- tetragonal Sm₂Ti₂O₅S₂ in No. 139: revPBE+D3 cell length a 3.808 angstrom, lattice parameter c 22.988 angstrom [measured: a = 3.819, c = 22.964 Å (diffraction)]
- wadeite-type K₂Si₄O₉: BLYP cell volume per atom 12.8 Å^3/atom [measured: volume 12.00 Å³/atom (diffraction)]